Crystal	Symmetry	System	experimental value	Method	Remark	Maximum zone-center phonon frequency (no LO-TO splitting) [cm⁻¹]
Pd3In2Bi2	C2/m	-	-	SevenNet-0 (machine-learned potential)	without LO-TO splitting	159
BaCaAs	I4/mmm	-	-	SevenNet-l3i5 (machine-learned potential)	without LO-TO splitting	216
Li2PbNAs	P4/mmm	(001) biaxial strain, ε∥ = +1%, ε⊥ = 0	-	MACE-MPA-0 (machine-learned potential)	without LO-TO splitting	468
3C-aluminum nitride	-	(001) biaxial strain, ε∥ = +1.6%, ε⊥ = 0	AlN (F-43m): highest zone-centre phonon 646 cm⁻¹ (film, infrared spectroscopic ellipsometry)	DFT-r2SCAN	without LO-TO splitting	635